Task: estimate the PBEsol result for PdAuIn4 (P4/mmm).
Answer: density of states within about 0.2 eV of the Fermi level 0.334 states/eV per atom

Q: What does SevenNet-0+D3(BJ) (machine-learned potential) give for CsNO2 (C2, no. 5)?
A: The bulk modulus is 17 GPa.

Q: What does PBEsol give for AgGaSe2O8 (C2/m) (-3% biaxial strain in the (001) plane, other dimensions held) (remark: doubtful: two programs disagree under PBEsol)?
A: The calculated band gap is 0.98 eV.

Q: What does PBEsol give for Sc2FeRuIn2 (Amm2)?
A: The volume is 17.2 Å³/atom.

Q: What does PBEsol give for ordered Ga0.5Al0.5N (Pmn21, no. 31) (remark: without LO-TO splitting)?
A: The highest zone-center phonon frequency is 712 cm-1.

Q: What does PET-OMat-S (machine-learned potential) give for Er2SbSe (R-3m, no. 166)?
A: The elastic constant C44 is 54.77 GPa, the Poisson's ratio (Hill average) is 0.280, the longitudinal speed of sound in a polycrystal is 3.612 km/s, the transverse speed of sound in a polycrystal is 1.997 km/s and the elastic Debye temperature is 223.1 K.

Task: estimate the LAK result for GePb4C4Sn (I-4, no. 82) (remark: doubtful: it includes the strain energy of another functional's geometry).
Answer: formation energy 1.19 eV/atom

Task: estimate the SevenNet-l3i5+D3(BJ) (machine-learned potential) result for Cu2HgTiSSe3 (Cm, no. 8) (+4.5% shear, axes [001] and [010]).
Answer: lowest optical phonon at the zone centre (negative if imaginary) 28.15 cm⁻¹

Q: What does PBEsol give for W2MoB2 (P4/mbm, no. 127) (remark: without LO-TO splitting)?
A: The highest zone-center phonon frequency is 588 cm-1.

Task: estimate the LDA result for HfPtS4 (P-3m1) (+1% biaxial strain in the (0001) plane).
Answer: calculated band gap 0.26 eV

Q: What does SevenNet-l3i5 (machine-learned potential) give for SrLaPd2Sb2 (P-3m1, no. 164)?
A: The lowest optical phonon at the zone centre (negative if imaginary) is 44.37 cm⁻¹.

Q: What does r²SCAN give for TaTiVN3 (P-6)?
A: The resistivity from phonons at 300 K (in the basal plane) is 41.83 μΩ cm, the resistivity from phonons at 300 K (along c) is 22.91 μΩ cm, the electron-phonon coupling constant λ is 0.323 and the electrons' mean free path at 300 K is 7.225 nm.

Q: What does HSE06 give for Y2GeC (R-3m)?
A: The volume is 20.7 Å³/atom.

Q: What does r²SCAN give for A15 Nb3Sb (under biaxial strain of +2.4% in the (110) plane, other dimensions fixed)?
A: The calculated band gap is 0.00 eV.
Measurements on unstrained Nb3Sb (Pm-3n) find a band gap of 0 eV (a metal, no gap).

Q: What does PBEsol give for AlN (Fm-3m) (-1.5% biaxial strain in the (111) plane)?
A: The energy relative to the unstrained cell is 8.809 meV/atom and the mean in-plane stress, positive in tension is -11.56 GPa.

Q: What does rVV10 give for TiS3 (Cmcm, no. 63) (+1.5% (010) biaxial strain)?
A: The calculated smallest direct gap is 0.290 eV.
Experiment gives unstrained TiS3 (P21/m) a band gap of 1.3 eV.

Task: estimate the PBEsol result for Mg2La2Ag2Si3Ge (C2, no. 5).
Answer: bulk modulus 82 GPa

Task: estimate the PBEsol result for BeCd3Se4 (I-42m, no. 121).
Answer: formation energy -0.61 eV/atom

Q: What does PBEsol give for ErMnCo4 (F-43m)?
A: The net magnetic moment is 2.03 μB/atom.

Q: What does SevenNet-0 (machine-learned potential) give for Cs2GeCl2Br2 (I4/mmm)?
A: The bulk modulus is 15 GPa.

Q: What does PBEsol give for Nb5In3 (Cmmm)?
A: The lowest optical phonon at the zone centre (negative if imaginary) is 104.6 cm⁻¹.

Q: What does PBEsol give for AuPd (Pmmn, no. 59)?
A: The phonon-limited resistivity at 300 K is 3.7 μΩ cm.
As measured, AuPd (alloy, Fm-3m) has a resistivity of 23.53 μΩ cm (293 K, recommended value from a critical evaluation of measurements).

Q: What does PET-OMat-S (machine-learned potential) give for ordered AlSb0.75As0.25 (Pm-3m, no. 221)?
A: The formation energy is 0.05 eV/atom.

Task: estimate the PBEsol result for L12-ordered Pt3Co.
Answer: net magnetic moment 0.71 μB/atom
Measurements on it find a saturation moment per atom of 0.61 μB.